Computed values

At the DFT (LDA) level, L21 VCo2Ga shows a cell volume per atom of 11.2 Å³/atom. In experiments on it, the volume is 12.08 Å³/atom (diffraction). According to DFT (r2SCAN), InAl2P3 (indium aluminum phosphide) (C2/m, #12) (P = 0.5 GPa) has a cell volume per atom of 22.4 Å³/atom. At the DFT-PBEsol level, AgCu (P4/mmm) (-0.75% uniaxial strain along [110]) shows a cell volume per atom of 14.0 Å³/atom. At the MACE-MPA-0 (machine-learned potential) level, CdZrSi2O7 (C2, #5) (uniaxial strain ∥ [100]: -4.5%) shows a cell volume per atom of 12.6 Å³/atom. At the DFT (r2SCAN) level, Na2ScTiO4 (sodium scandium titanium oxide) (P2/m, #10) shows a cell volume per atom of 11.2 Å³/atom. According to optB86b-vdW, HgTe (P63/mmc) (at 1 GPa) has a cell volume per atom of 33.9 Å³/atom. Experiment gives HgTe (F-43m) at ambient pressure a volume of 33.85 Å³/atom (diffraction). At the OFR2 level, CsNa2As (cesium sodium arsenide) (Fm-3m, #225) shows a cell volume per atom of 27.6 Å³/atom. According to rSCAN, AlN (Fm-3m) has a cell volume per atom of 8.2 Å³/atom. When AlN (P63mc) is measured, the volume is 10.43 Å³/atom (diffraction). According to DFT (r2SCAN), the Mg-Zr-Pd-Pt compound Mg4Zr4Pd7Pt (Cm, #8) has a cell volume per atom of 17.9 Å³/atom. At the hybrid DFT (HSE06) level, Li2HgGeS3Se (P1) (P1 order with 67% unlike pairs) shows a cell volume per atom of 22.4 Å³/atom. At the MACE-MPA-0 (machine-learned potential) level, GaBiSe2 (gallium bismuth selenide) (C2/c, #15) shows a cell volume per atom of 26.3 Å³/atom. At the DFT (r2SCAN) level, TaMoSi2C4 (P3m1) shows a cell volume per atom of 12.0 Å³/atom.